Computed values

rVV10 run on FePS3 (C2/m), +1.5% biaxial strain in the (001) plane finished: largest local spin magnetic moment μ_spin = 3.343 μB, energy relative to the unstrained structure = 3.880 meV per atom, mean biaxial stress (tension positive) = 2.034 GPa; vs expt.: unstrained FePS3 (monoclinic layered, C2/m): ordered moment 4.52 μB (single crystal, for Fe, 2 K, single-crystal neutron diffraction)
PBE+U run on Eu2Sr3Sn2P6 (No. 55) finished: largest local spin magnetic moment μ_spin = 6.720 μB
hybrid DFT (HSE06) run on KRb3Ni2O4 (No. 38), (001) in-plane biaxial strain of -2.4% finished: largest local spin magnetic moment μ_spin = 1.414 μB
DFT (r2SCAN) run on Li2CoCl4 (No. 65) finished: largest local spin magnetic moment μ_spin = 2.546 μB; vs expt.: ordered moment 2.19 μB (for Co, in a crystal that orders only below 7 K, at 3.5 K, by neutron diffraction, on a powder)
DFT (PBE) run on ZrFe4Sb2 (No. 136) finished: largest local spin magnetic moment μ_spin = 2.120 μB
DFT (PBE) run on Zr9Fe2P4 (No. 127) finished: largest local spin magnetic moment μ_spin = 0.000 μB
rev-vdW-DF2 run on CrSBr (chromium sulfide bromide) (No. 59), pressure: 6 GPa finished: largest local spin magnetic moment μ_spin = 2.842 μB; vs expt.: CrSBr (orthorhombic FeOCl-type, Pmmn) at ambient pressure: ordered moment 3.09 μB (for Cr, 1.8 K, neutron powder diffraction)
PBE+U run on Tl2AuCoF6 (No. 2) finished: largest local spin magnetic moment μ_spin = 2.760 μB